Calculated properties

According to DFT-PBEsol, tetrataenite (NiFe) (-1% biaxial strain in the (001) plane) has a volume of 10.7 Å^3/atom. As measured, unstrained NiFe (P4/mmm) has a volume of 11.49 Å³/atom (diffraction).

According to vdW-DF2, face-centered cubic ruthenium metal has a volume of 15.0 Å^3/atom. As measured, Ru (P63/mmc) has a volume of 13.57 Å³/atom (diffraction).

At the rev-vdW-DF2 level, TaWN$_2$ in No. 25 (-3% biaxial strain in the (100) plane) shows a volume of 10.0 Å^3/atom.

At the DFT-r2SCAN level, LaYAl$_2$O$_6$ in No. 123 (at 3 GPa) shows a volume of 10.3 Å^3/atom.

At the DFT-PBE level, HgMg3S4 in Cm shows a volume of 24.0 Å^3/atom.

At the DFT-PBE level, MoCo$_2$Al in No. 123 shows a volume of 12.2 Å^3/atom.

According to DFT-PBE, HfTa in No. 123 has a volume of 20.4 Å^3/atom.

According to DFT-PBE, Ca$_2$AlTaO$_6$ in No. 123 has a volume of 11.9 Å^3/atom.

At the MACE-MPA-0 (machine-learned potential) level, HgV$_2$S$_4$ in No. 227 shows a volume of 20.2 Å^3/atom.

At the PET-OMat-S (machine-learned potential) level, PtPdTe2S2 in P2/m shows a volume of 22.9 Å^3/atom.

At the rigid-ion Morse (force field) level, Ca$_2$CuFeO$_4$ in No. 123 (+2.4% biaxial strain in the (001) plane) (remark: doubtful: it relaxed to a cell whose proportions differ from the given one's by over 8%) shows a volume of 11.7 Å^3/atom.

According to DFT-PBE, Tm2Cr15Co2 in R-3m has a volume of 13.3 Å^3/atom.

At the rev-vdW-DF2 level, Cu$_3$GeO$_4$ in No. 8 shows a volume of 11.2 Å^3/atom.

At the DFT-PBE level, spinel cobalt ferrite shows a volume of 10.3 Å^3/atom.

At the PW91+U level, CaZnPI in No. 160 shows a volume of 28.4 Å^3/atom.

At the DFT-PBEsol level, Pb2HfTiO6 in P4/mmm (at 3 GPa) shows a volume of 12.8 Å^3/atom.

According to PET-MAD-S 1.6 (machine-learned potential), Sn$_2$Si$_6$C$_7$Ge in No. 156 (+2.4% biaxial strain in the (0001) plane) has a volume of 13.3 Å^3/atom.

According to SevenNet-l3i5 (machine-learned potential), hafnium titanate in No. 14 has a volume of 11.7 Å^3/atom.

According to PET-OMAD-S (machine-learned potential), NbTa$_5$C$_6$ in No. 164 has a volume of 11.0 Å^3/atom.

According to DFT-PBEsol, TeGeO$_4$ in No. 65 has a volume of 11.9 Å^3/atom.

At the PET-OMAD-S (machine-learned potential) level, In$_2$AlAsSb$_2$ in No. 119 shows a volume of 30.5 Å^3/atom.

At the PET-MAD-S 1.6 (machine-learned potential) level, Mg2AgCd in Fm-3m (-1% uniaxial strain along [111]) shows a volume of 18.9 Å^3/atom.

According to SevenNet-l3i5+D3(BJ) (machine-learned potential), RbAgO in No. 129 (remark: doubtful: it relaxed to a cell whose proportions differ from the given one's by over 8%) has a volume of 24.2 Å^3/atom. As measured, RbAgO (I-4m2) has a volume of 24.55 Å³/atom (diffraction).

At the PET-OMat-S+D3(BJ) (machine-learned potential) level, Ga$_8$Se$_5$S$_3$ in No. 156 shows a volume of 23.3 Å^3/atom.

At the DFT-PBEsol level, Sn3N4 in I-43d (at 20 GPa) shows a volume of 11.2 Å^3/atom.

According to PBE+D3(BJ), Mo$_2$S$_3$Se in No. 26 has a volume of 17.9 Å^3/atom.

According to DFT-PBE, GaB$_2$P$_3$ in No. 36 (+1.2% biaxial strain in the (100) plane) has a volume of 14.7 Å^3/atom.

At the DFT-PBE level, MoSn$_3$S$_8$ in No. 166 (-2.4% biaxial strain in the (11-20) plane) shows a volume of 23.3 Å^3/atom.

According to DFT-PBEsol, Sc$_2$ZnPb in No. 123 (+4.5% uniaxial strain along [100]) has a volume of 20.6 Å^3/atom.

At the MACE-MPA-0 (machine-learned potential) level, RuCu$_4$Al$_{10}$ in No. 166 (+1.6% biaxial strain in the (0001) plane) shows a volume of 16.7 Å^3/atom.

According to DFT-PBE, Ti2V2Si3Ge in Pm (+1.2% uniaxial strain along [100]) has a volume of 14.5 Å^3/atom.

According to PET-OMAD-S (machine-learned potential), Cd$_5$ZnTe$_6$ in No. 156 (+0.75% biaxial strain in the (11-20) plane) has a volume of 33.5 Å^3/atom.